DFT results

| Crystal | Symmetry | System | observed | Method | V/N [Å³/atom] |
|---|---|---|---|---|---|
| tetragonal Ta5WCo4 | #123 | - | - | PET-OMat-S (machine-learned potential) | 15 |
| rhombohedral ordered Sn0.75Ge0.25Se | #160 | +1% uniaxial strain along [0001] | - | PET-MAD-S 1.6 (machine-learned potential) | 29 |
| orthorhombic CePt | #63 | +2.4% uniaxial strain along [100] | unstrained CePt (Cmcm): volume 23.78 Å³/atom (diffraction) | DFT (PBEsol) | 23 |
| monoclinic Ba2BiSbO6 | - | - | volume 15.54 Å³/atom (diffraction) | SevenNet-l3i5 (machine-learned potential) | 16 |
| TiSiC2 | R3m | - | - | DFT (PBEsol) | 12 |
| Ca2Pd2TeSeO12 | C2 | - | - | HSE06 hybrid DFT | 12 |
| MgIr2Ga2 | P4/mbm | - | - | DFT (PBEsol) | 15 |
| IrRh5Al8 | P2/m | +0.75% biaxial strain in the (001) plane | - | PET-OMat-S (machine-learned potential) | 15 |
| rhombohedral ordered SrSi0.5Ge0.5H6 | #166 | - | - | SOGGA | 10 |
| trigonal Sn5C3Ge2 | #156 | - | - | rev-vdW-DF2 | 22 |
| Na2Ta2Se3S | P3m1 | +1% biaxial strain in the (0001) plane | - | DFT (PBEsol) | 19 |
| trigonal SiSe2 | #164 | - | SiSe2 (Ibam): volume 28.25 Å³/atom (diffraction) | HSE06+D3 | 22 |